First-principles data

Compound  Symmetry  System  experimental value  Theory  Remark  Result
tetragonal K₂CdTiO₄  I4̄  -  -  AM05  -  heat of formation -2.14 eV/atom
hexagonal HfNbGe₂  P6̄m2  pressure: 5 GPa  -  MACE-MPA-0 (machine-learned potential)  -  atomic volume 18.1 Å^3/atom
orthorhombic Pt₃Ni₃Mg₂  Pmmm  -  -  SevenNet-0 (machine-learned potential)  -  G_VRH 42.47 GPa; polycrystalline Young's modulus (Hill) 117.0 GPa; ν (Hill average) 0.377; polycrystalline P-wave velocity 4.212 km s⁻¹; transverse elastic wave velocity in the polycrystal 1.872 km s⁻¹; θD from the mean sound velocity 261.7 K
monoclinic LaIBr  P2₁/m  -  -  rev-vdW-DF2  -  atomic volume 36.9 Å^3/atom
triclinic Ca₂CrAs₃  P1̄  -  -  r2SCAN  -  lowest Γ-point phonon frequency excluding acoustic modes (imaginary reported as negative) 62.82 cm-1
cubic TaCo  Pm3̄m  -  -  HSE06  not the ground state  calculated E_gap 0.00 eV
hexagonal Ni₂Ge  P6̄2m  -  -  SG4  -  mean density of states in a window of roughly ±0.2 eV centred on EF 0.373 states/eV per atom
rhombohedral In₄SnSe₈  R3m  -  -  r2SCAN  -  lattice parameter a 7.963 angstrom; lattice parameter c 19.47 angstrom; mass per unit volume 5.637 g/cc; mean NN distance 2.648 angstrom; shortest Sn–neighbor distance in the first coordination shell 2.650 angstrom; longest Sn–neighbour distance in the first coordination sphere 2.828 angstrom
trigonal MnCo₃Ga₂  P3̄m1  -  -  PBEsol+SOC  -  mean density of states in a window of roughly ±0.4 eV centred on EF 0.679 states/eV per atom; largest on-site spin moment 2.891 μB; highest atom-resolved orbital moment mL in absolute value 0.018 μB
trigonal SrPbCu₂As₂  P3̄m1  -  -  SCAN  doubtful: it includes the strain energy of another functional's geometry  heat of formation -0.44 eV/atom
orthorhombic Ag₃CuRu₂  Amm2  (001) in-plane biaxial strain of +1.5%  -  LDA  -  mean density of states in a window of roughly ±0.2 eV centred on EF 1.397 states/eV per atom; spin polarization ratio near the Fermi energy -5.74 %; largest on-site spin moment 0.294 μB
monoclinic Sr₂Bi₂O₂Se₃  C2/m  (001) in-plane biaxial strain of +1.5%  unstrained Sr2Bi2O2Se3 (P21/c): volume = 24.33 Å³/atom (295 K, diffraction)  PBEsol  -  atomic volume 24.5 Å^3/atom
tetragonal Ir₅CoNi₂  I4/mmm  -  -  SOGGA  -  atomic volume 12.8 Å^3/atom
tetragonal V₅CoSi₂  P4̄m2  -  -  HSE06  -  mean density of states in a window of roughly ±0.2 eV centred on EF 0.495 states/eV per atom; G_VRH 129.0 GPa; polycrystalline Young's modulus (Hill) 325.7 GPa; elastic stiffness c11 388.1 GPa; elastic stiffness c12 158.9 GPa; elastic stiffness c13 118.6 GPa
orthorhombic Ti₃SnN  Cmcm  -  -  MACE-MPA-0 (machine-learned potential)  without LO-TO splitting  highest-frequency Γ mode without LO–TO splitting 517 cm-1
monoclinic Mg₂MnCl₆  C2/m  ferromagnetic (010) planes stacked antiferromagnetically  -  r²SCAN+rVV10  -  calculated E_gap 3.14 eV
monoclinic MnFe₈Pt₃  P2/m  -  -  r2SCAN  not the ground state; doubtful: it relaxed to a cell whose proportions differ from the given one's by over 8%  calculated E_gap 0.00 eV
wurtzite GaP  P63mc  at 6 GPa  GaP (F-43m): electron mass = 0.254 m_e (n-type, cyclotron mass, B along [100], pulsed-field cyclotron resonance)  GLLB-SC  -  me* 0.32 m₀
tetragonal MoRh  P4/mmm  (001) in-plane biaxial strain of -2.4%  -  MN12-SX  -  mean density of states in a window of roughly ±0.2 eV centred on EF 0.377 states/eV per atom; mean carrier speed at the Fermi energy 9.963 10⁵ m/s
tetragonal YHf₄Fe₅  P4/mmm  -  -  PBEsol  -  mean density of states in a window of roughly ±0.2 eV centred on EF 0.352 states/eV per atom
Y2FeCoGe4  C2  C2 order  -  HSE06  doubtful: it includes the strain energy of another functional's geometry  heat of formation -0.36 eV/atom
tetragonal Pr₂S₂Te  I4/mmm  -  -  r²SCAN+SOC  -  largest on-site spin moment 1.903 μB; highest atom-resolved orbital moment mL in absolute value 0.413 μB
V3Ta2Al  P4/mmm  -  -  PBEsol  -  atomic volume 14.9 Å^3/atom
titanite-type CaSi2O5  C2/c  -  a = 6.342 Å (single crystal, single-crystal X-ray diffraction at room pressure, on the paper's own axes)  HSE06  -  lattice parameter a 6.372 angstrom; unit-cell parameter b 8.391 angstrom; lattice parameter c 6.576 angstrom; mass per unit volume 3.634 g/cc; mean NN distance 1.730 angstrom; β angle of the conventional unit cell 113.6 °